Computed values

Compound; Symmetry; Theory; Result; measured
IrOF4; C2/c, no. 15; r2SCAN+rVV10; net magnetic moment μ 0.00 Bohr magnetons per atom; -
ZnFeInO4; R3m; r2SCAN+U, by a search for non-collinear orders; net moment μ_net with unconstrained spin directions 0.00 μB per formula unit; -
SiBPO6; P212121, no. 19; an optimally tuned hybrid; theoretical E_gap 11.04 eV; -
MoO3 (molybdenum(VI) oxide); P-1, no. 2; r2SCAN+rVV10; volume per atom 13.2 Å3/atom; MoO3 (Pnma): volume = 12.69 Å³/atom (diffraction)
rock-salt cesium fluoride; -; PBE0; volume per atom 27.9 Å3/atom; volume = 27.11 Å³/atom (diffraction)
Sb2O5 (antimony(V) oxide); Cc, no. 9; r²SCAN; theoretical min. direct gap 2.29 eV; -
SrB2O4 (strontium metaborate); C2, no. 5; r2SCAN+rVV10; "density ρ 3.41 g/cc; decomposition energy (negative if stable) 32 meV atom⁻¹; cohesive energy per atom 6.65 eV atom⁻¹"; -
RuTiAgBaO6; F-43m, no. 216; r²SCAN; formation energy from the elements -2.06 eV atom⁻¹; -